Simulation summary

According to PET-OMAD-S (machine-learned potential), CsCl-type IrSc (remark: without LO-TO splitting) has a highest-frequency Γ mode without LO–TO splitting of 211 cm⁻¹.
At the PBE level, yttrium monoaluminate in R32 shows a bulk modulus K of 171 GPa. Experiment gives YAlO3 (Pnma) a bulk modulus of 192 GPa.
At the r²SCAN level, K3O8Ta in I-42m (under biaxial strain of -0.75% in the (001) plane) (remark: without LO-TO splitting) shows a highest-frequency Γ mode without LO–TO splitting of 903 cm⁻¹. In the lab, unstrained K3O8Ta (I-42m) shows a highest zone-centre phonon of 833 cm⁻¹ (powder, room-temperature Raman).
At the PBE level, Ca2HfO6Pt in C2/m shows a calculated E_gap of 1.4 eV.
According to MACE-MPA-0 (machine-learned potential), BiCoZr in F-43m (-0.5% axial strain in the [001] direction) (remark: without LO-TO splitting) has a highest-frequency Γ mode without LO–TO splitting of 224 cm⁻¹.
At the PET-OMAD-S (machine-learned potential) level, CSTa2 in R-3m ((10-10)-plane biaxial strain: -3.6%, cell clamped out of plane) (remark: without LO-TO splitting) shows a highest-frequency Γ mode without LO–TO splitting of 757 cm⁻¹.
According to PBEsol, CrPtO2 in C2/m has a largest local spin magnetic moment μ_spin of 2.158 μB.
At the MACE-MPA-0 (machine-learned potential) level, GeHfO8Si2 in P2221 shows an average volume per atom of 11 Å³ per atom.
According to LDA, NiAs-type CuSn in P63/mmc (uniaxially strained by -4.5% along [0001], zero transverse strain) has a lowest zone-center optical phonon frequency (negative if imaginary) of 141.5 cm⁻¹.
At the PBE level, O3-lithium cobalt dioxide shows an average volume per atom of 8 Å³ per atom. Experimentally, it has a volume of 8.06 Å³/atom (diffraction).
According to PBEsol, a 2D slab of zirconium(IV) selenide has a lattice constant a of 3.734 angstrom, an average nearest-neighbor distance ⟨d_NN⟩ of 2.673 angstrom and a thickness d from the bottommost to the topmost atom of 3.160 angstrom.
According to r²SCAN, LaNaO6Sn2 in I-42m has a ΔE_f of -2.4 eV/atom.
According to PBE, BiLi2NbO6 in R-3 (under biaxial strain of -1% in the (0001) plane) has an out-of-plane strain ε_⊥ for the (0001) orientation of 0.854 %.
According to PBEsol, PtNi in R-3m has a D_calc of 16.20 g cm⁻³, an average nearest-neighbor distance ⟨d_NN⟩ of 2.602 angstrom, a lattice constant a of 2.679 angstrom, a lattice parameter c of 12.55 angstrom and an average nearest-neighbor distance at the 12-coordinate Pt site of 2.640 angstrom.
According to rSCAN, CuGe2O6Sn3 in P4mm (remark: doubtful) has a near-Fermi-level density of states (DOS, window half-width ≈ 0.4 eV) of 0.119 states/eV per atom and a spin polarization near E_F of -7.62 %.
At the PBE level, w-aluminium nitride (uniaxially strained by -2.25% along [11-20], zero transverse strain) (remark: without LO-TO splitting) shows a highest-frequency Γ mode without LO–TO splitting of 723 cm⁻¹. In experiments on AlN (F-43m), the highest zone-centre phonon is 646 cm⁻¹ (film, infrared spectroscopic ellipsometry).
At the PBEsol+D3 level, AlBN2 in P-4m2 (+1% biaxial strain in the (100) plane) shows an average volume per atom of 8 Å³ per atom.
At the PBEsol level, CePdGa6 in P4/mmm (-1% biaxial strain in the (100) plane) (remark: doubtful: the average over energy may be far from the value at the Fermi level itself, and can even change the other way) shows a near-Fermi-level density of states (DOS, window half-width ≈ 0.2 eV) of 0.839 states/eV per atom.
At the PBEsol level, TlGeN2 in P63/mmc shows a near-Fermi-level density of states (DOS, window half-width ≈ 0.2 eV) of 0.330 states/eV per atom.
At the PBE level, GeTi in P63/mmc shows a near-Fermi-level density of states (DOS, window half-width ≈ 0.2 eV) of 0.283 states/eV per atom.
According to r²SCAN, a 2D slab of ordered In0.5Ga0.5S (remark: doubtful) has an electron affinity (EA) of 4.1 eV.
According to PBE, ordered VTa0.5Nb0.5O4 in C222 (under biaxial strain of -3% in the (001) plane) has a lattice constant a of 5.343 angstrom, a cell length b of 9.542 angstrom, a lattice parameter c of 5.686 angstrom, a D_calc of 5.771 g cm⁻³, an average nearest-neighbor distance ⟨d_NN⟩ of 1.983 angstrom and a shortest center-to-vertex distance in the O coordination polyhedron of 1.978 angstrom.
According to PBE, CrN3Ta2 in P-62m (at 12 GPa) has a magnetization M of 0.2 Bohr magnetons per atom.
According to WC, GaAlN2 in Pmn21 (-2.4% uniaxial strain along [100]) has a hole effective mass (harmonic mean over directions) of 0.565 m_0.
According to GW (G0W0 from PBE), beta-anhydrous magnesium chloride in P-3m1 ((0001)-plane biaxial strain: +1.5%, cell clamped out of plane) has a calculated E_g^dir of 7.946 eV. As measured, unstrained MgCl2 (R-3m) has a band gap of 9.2 eV.
At the TPSS level, K2S5Si3Sr8 in Fmm2 (remark: doubtful) shows a near-Fermi-level density of states (DOS, window half-width ≈ 0.4 eV) of 0.467 states/eV per atom.
At the PBE level, KLiTa2O6 in Pmm2 shows a bulk modulus K of 150 GPa.
At the PBEsol level, indium(II) telluride in Fm-3m (at 1 GPa) shows an average volume per atom of 28 Å³ per atom. When InTe (Fm-3m) at ambient pressure is measured, the volume is 29.22 Å³/atom (diffraction).
According to PBEsol, a 2D slab of ordered Ta0.5Nb0.5SSe (uniaxial strain of -1% parallel to the shortest primitive vector) has a lattice constant a of 3.345 angstrom, a cell length b of 5.854 angstrom, an average nearest-neighbor distance ⟨d_NN⟩ of 2.495 angstrom, a thickness d from the bottommost to the topmost atom of 3.412 angstrom, a shortest center-to-vertex distance in the Ta coordination polyhedron of 2.451 angstrom and a longest Ta bond length in the first coordination shell of 2.581 angstrom.
At the PBE level, ordered Hf0.5Zr0.5N in P-6m2 shows a lowest zone-center optical phonon frequency (negative if imaginary) of 147.8 cm⁻¹.
According to PBEsol, ordered Sn0.5Si0.5O2 in P2 (with the lattice vectors of TiSiO4) has an electron effective mass of 0.50 m_0.
According to r²SCAN, CdInNi2Zr in Cmmm has a near-Fermi-level density of states (DOS, window half-width ≈ 0.2 eV) of 0.553 states/eV per atom.